Computed values

KNaZn3O4 [Cm] by LDA → calculated direct gap E$_g$,dir 1.176 eV
NaCaIrH6 [P4/nmm], +0.8% biaxial strain in the (001) plane by MS-B86bl → calculated direct gap E$_g$,dir 3.673 eV
monoclinic Ba$_2$BiTaO$_6$, +3% biaxial (010) strain at constant perpendicular cell length by r2SCAN → calculated direct gap E$_g$,dir 2.941 eV [experiment: Ba2BiTaO6 (R-3): band gap 3.2 eV (film, 40 nm, optical absorption)]
wurtzite MgSe [P6$_3$mc, No. 186], uniaxially strained by -0.75% along [1-100] by HSE06@PBE → calculated direct gap E$_g$,dir 3.585 eV [experiment: unstrained MgSe (zinc blende, F-43m): band gap 4.05 eV (300 K)]
S [P-1], at 1 GPa by HSE12 → calculated direct gap E$_g$,dir 3.441 eV, median optical excitation energy 6.999 eV
Sr$_2$MoO$_5$ [C2, No. 5] by r2SCAN → calculated direct gap E$_g$,dir 3.306 eV
C$_4$H$_{12}$Ag$_2$N$_4$O$_8$Pt [P2$_1$/c, No. 14] by DD-RSH-CAM → calculated direct gap E$_g$,dir 5.447 eV
Li$_4$Nb$_4$SO$_7$ [Cm, No. 8], (001) biaxial strain, ε = +0.75% by r2SCAN → calculated direct gap E$_g$,dir 1.677 eV
As$_4$SO$_7$ [P-1, No. 2] by HSE06+D3(BJ) → calculated direct gap E$_g$,dir 4.446 eV
BeHg$_3$SeTe$_3$ [Amm2, No. 38], external pressure of 1 GPa by B3PW91 → calculated direct gap E$_g$,dir 0.902 eV, median optical excitation energy 4.445 eV
CdBH$_5$ [C2/c, No. 15], (001) biaxial strain, ε = -1.5% by HSE06 → calculated direct gap E$_g$,dir 3.621 eV, harmonic average of the effective mass of holes over crystal directions 0.977 m0
high-temperature CuCN, at the lattice parameters of AgCN by rev-vdW-DF2 → calculated direct gap E$_g$,dir 2.829 eV
Ba$_4$PBiS [I4mm, No. 107], external pressure of 1 GPa by DD-r2SCANH → calculated direct gap E$_g$,dir 1.233 eV
GaP [R-3m, No. 166], applied [11-20]–[1-100] shear of +4.5% by PBE0@PBE → calculated direct gap E$_g$,dir 2.442 eV [experiment: unstrained GaP (F-43m): smallest direct gap 2.74 eV (gap at the Γ point)]
AgAl$_3$As$_2$Se$_2$ [P-4m2, No. 115] by WC → calculated direct gap E$_g$,dir 1.006 eV
AuAgS$_4$ [P2/c, No. 13], +3% biaxial (001) strain at constant perpendicular cell length by HSE06 → calculated direct gap E$_g$,dir 1.636 eV, mean in-plane normal stress in the tension-positive convention 2.015 GPa
Li$_3$TaO$_4$ [Pmn2$_1$, No. 31], external pressure of 7.5 GPa by HSE06 → calculated direct gap E$_g$,dir 5.664 eV [experiment: Li3TaO4 (alloy, Fm-3m) at ambient pressure: smallest direct gap 4.95 eV (diffuse reflectance)]
C$_5$FeO$_5$ [C2/c, No. 15], external pressure of 0.5 GPa by HSE06+D3 → calculated direct gap E$_g$,dir 4.894 eV
PbHg$_2$SeTe$_2$ [Cm, No. 8] by HSE06 → calculated direct gap E$_g$,dir 1.271 eV
ZnN$_2$O$_6$ [Pa-3, No. 205], uniaxially strained by -0.8% along [110] by HSE06@PBE → calculated direct gap E$_g$,dir 5.577 eV
K$_2$TeBr$_4$I$_2$ [C2/m, No. 12], -3% biaxial (010) strain at constant perpendicular cell length by HSEsol → calculated direct gap E$_g$,dir 2.643 eV
SnSeO [P3$_1$, No. 144], (0001) biaxial strain, ε = -0.5% by HSE06 → calculated direct gap E$_g$,dir 2.365 eV
Ge$_7$Si [P-43m, No. 215] by SCAN → calculated direct gap E$_g$,dir 0.592 eV
PtN$_2$ [Pa-3, No. 205], (111) biaxial strain, ε = -0.5% by N12 → calculated direct gap E$_g$,dir 1.700 eV